Ag2GeHgS4 (space group I-42m, no. 121), (001) in-plane biaxial strain of -1%; PET-OMAD-S (machine-learned potential); lowest zone-centre optic mode frequency (negative when imaginary) 29.90 1/cm
ordered Cd0.2Hg0.4Zn0.4Se (space group I-4m2, no. 119); r2SCAN; lowest zone-centre optic mode frequency (negative when imaginary) 20.01 1/cm; average κ_L at 300 K 1.146 W m⁻¹ K⁻¹; κ_L (⊥ c, 300 K) 1.369 W m⁻¹ K⁻¹; directionally averaged lattice thermal conductivity at 300 K without isotope scattering 1.160 W m⁻¹ K⁻¹
perovskite cesium calcium chloride; PBEsol; lowest zone-centre optic mode frequency (negative when imaginary) 45.35 1/cm
ordered Cs1.5Rb0.5AuSb (space group Pm, no. 6); MACE-MPA-0 (machine-learned potential); lowest zone-centre optic mode frequency (negative when imaginary) 26.55 1/cm
NPSc2 (space group P4/mmm, no. 123), at 3 GPa; PET-OMat-S (machine-learned potential); lowest zone-centre optic mode frequency (negative when imaginary) -214.9 1/cm
CGe3Pb2 (space group Cm, no. 8), at 2 GPa; r2SCAN; lowest zone-centre optic mode frequency (negative when imaginary) 41.20 1/cm
Sn3Pb2Si3 (space group P3m1); HSE06; lowest zone-centre optic mode frequency (negative when imaginary) 32.85 1/cm
FGeSr (space group R-3m, no. 166); PET-MAD-S 1.6 (machine-learned potential); lowest zone-centre optic mode frequency (negative when imaginary) 89.63 1/cm
rutile germanium dioxide (space group P4_2/mnm, no. 136), [001]–[110] shear strain: +1.5%; SOGGA11; lowest zone-centre optic mode frequency (negative when imaginary) 161.6 1/cm; mean electronic dielectric constant ε_∞ 4.121; n_∞ (orientational average) 2.030; vs experimental value: unstrained GeO2 (P42/mnm): electronic permittivity 4.4 (along c); unstrained GeO2 (tetragonal, rutile, P42/mnm): refractive index 2.05
B2VW2 (space group P4/mbm, no. 127); PET-OMAD-S (machine-learned potential); lowest zone-centre optic mode frequency (negative when imaginary) 125.1 1/cm
MnCo4Ga3 (space group R-3m), -3.6% biaxial strain in the (0001) plane; SevenNet-0 (machine-learned potential); lowest zone-centre optic mode frequency (negative when imaginary) 124.8 1/cm
SrCu2O2 (space group I41/amd), -2% uniaxial strain along [001]; PBEsol; lowest zone-centre optic mode frequency (negative when imaginary) 53.89 1/cm; average κ_L at 300 K 1.617 W m⁻¹ K⁻¹; κ_L (⊥ c, 300 K) 1.480 W m⁻¹ K⁻¹; c-axis component of the lattice thermal conductivity tensor at 300 K 1.890 W m⁻¹ K⁻¹; directionally averaged lattice thermal conductivity at 300 K without isotope scattering 1.620 W m⁻¹ K⁻¹
L12 AlPt3; HSE06; lowest zone-centre optic mode frequency (negative when imaginary) 105.8 1/cm
Bi2Ca2SSr2 (space group I4/mmm, no. 139); r2SCAN; lowest zone-centre optic mode frequency (negative when imaginary) 49.93 1/cm
ordered Sn0.375Si0.125Ge0.5 (space group Pmm2, no. 25), at 3 GPa; r2SCAN; lowest zone-centre optic mode frequency (negative when imaginary) 36.74 1/cm
Ba2BiO6Os (space group R-3, no. 148), at 1.5 GPa; SevenNet-l3i5+D3(BJ) (machine-learned potential) (remark: not the ground state); lowest zone-centre optic mode frequency (negative when imaginary) 46.54 1/cm